{"compound": "O3 S1 Zn4", "space_group": "I4̄2m", "system": "[110] axis strained uniaxially by -0.8%", "method": "r²SCAN", "V/N [A^3/atom]": 13.4}
{"compound": "Bi4 Rb4 Ti1 Zr1", "space_group": "I222", "method": "PET-OMat-S (machine-learned potential)", "remark": "without LO-TO splitting", "highest Γ-point phonon frequency [cm^-1]": 239}
{"compound": "Ga4 Li1 Zn5", "space_group": "R3̄m", "method": "HSE12s", "calculated band gap Eg [eV]": 0.00}
{"compound": "C1 Se2", "space_group": "P4₂/mnm", "method": "HLE16", "remark": "doubtful", "me* [m0]": 1.91}
{"compound": "Pd6MnNiS8", "space_group": "P2/m", "system": "-0.5% uniaxial strain along [100]", "method": "BEEF-vdW", "N(E) within ~0.4 eV of EF [states/eV per atom]": 0.296, "spin polarization near the Fermi level [%]": -20.15, "largest on-site spin moment [Bohr magnetons]": 3.727}
{"compound": "C9H5N", "space_group": "P-1", "method": "PBEsol+D3", "remark": "doubtful", "me* [m0]": 2.23}
{"compound": "L12 PtCo₃", "method": "PET-OMat-S (machine-learned potential)", "lowest ω_opt(Γ) (< 0 if imaginary) [cm^-1]": 109.9}
{"compound": "wurtzite InAs", "method": "PET-MAD-S 1.6 (machine-learned potential)", "V/N [A^3/atom]": 28.4, "expt.": "InAs (F-43m): volume 27.79 Å³/atom (diffraction)"}
{"compound": "SnGeSeTe", "space_group": "R3m", "system": "+3% uniaxial strain along [0001]", "method": "rVV10", "E_strained − E_unstrained [meV per atom]": 2.124, "tension-positive uniaxial stress [GPa]": 0.757}
{"compound": "delafossite AgScO₂", "space_group": "R3̄m", "method": "HSE", "K0 [GPa]": 133}
{"compound": "Ni5 Pt3", "space_group": "I4̄m2", "method": "r²SCAN", "V/N [A^3/atom]": 12.5}
{"compound": "Al3 As3 In1 P1", "space_group": "P3m1", "method": "AM05", "V/N [A^3/atom]": 23.8}
{"compound": "C10H8I2N2Pt", "space_group": "C2/c", "system": "at 6 GPa", "method": "HSE06+D3(BJ)", "remark": "doubtful", "mh* (harmonic average over directions) [m0]": 1.799}
{"compound": "Al4 Ni1 Pt4 Ru1", "space_group": "Amm2", "method": "BEEF-vdW", "net magnetic moment μ [Bohr magnetons per atom]": 0.04}
{"compound": "Nb1 O10 P1 Ta2", "space_group": "Cm", "method": "GGA-PBEsol", "V/N [A^3/atom]": 11.5}
{"compound": "Au4CuBi4", "space_group": "I-42m", "system": "at 4 GPa", "method": "vdW-DF3-opt1", "V/N [A^3/atom]": 22.9}
{"compound": "As2SSe2", "space_group": "R-3m", "method": "PET-OMat-S+D3(BJ) (machine-learned potential)", "second-order elastic constant C44 [GPa]": 14.72, "ν (Hill average)": 0.238}
{"compound": "ZrZnPbAl", "space_group": "Pmmm", "method": "LDA", "K0 [GPa]": 98}
{"compound": "ZrPtNi3Pd", "space_group": "Cm", "system": "Cm order with 42% unlike pairs", "method": "EAM (force field)", "K0 [GPa]": 183}
{"compound": "D022 VPt3", "space_group": "I4/mmm", "system": "-1.2% biaxial strain in the (001) plane", "method": "GGA-PBEsol", "lattice parameter along the a axis [angstrom]": 3.793, "unit-cell parameter c [angstrom]": 7.918, "mass per unit volume [g/cm3]": 18.55, "average nearest-neighbor distance [angstrom]": 2.682, "d_min(Pt–first shell) [angstrom]": 2.682, "largest Pt–ligand distance in the first coordination shell [angstrom]": 2.741, "expt.": "unstrained VPt3 (I4/mmm): a = 3.839, c = 7.796 Å (diffraction)"}
{"compound": "Ag1 Ba1 Ge1 Na1 S4", "space_group": "I4̄", "method": "PET-OMat-S (machine-learned potential)", "second-order elastic constant C44 [GPa]": 15.62, "ν (Hill average)": 0.384, "longitudinal wave speed cL in a polycrystal [km/s]": 3.631, "polycrystalline shear wave velocity [km/s]": 1.578, "elastic Debye temperature θD [K]": 181.3}
{"compound": "Hg1 S5 Se1 Zn5", "space_group": "P3m1", "method": "M11", "photon energy at which the absorption coefficient reaches 10 μm⁻¹ [eV]": 6.856, "reflectivity at 589 nm [%]": 10.62, "RI at 589 nm": 1.967, "589 nm extinction coefficient": 0.000, "RI at 193 nm": 2.298, "193 nm extinction coefficient": 0.000}
{"compound": "Ba2SH2", "space_group": "I4/mmm", "method": "GGA-PBEsol", "total (electronic + ionic) dielectric constant": 13.6}
{"compound": "Hg4 Pb1 Te5", "space_group": "I4̄m2", "method": "AM05", "V/N [A^3/atom]": 36.4}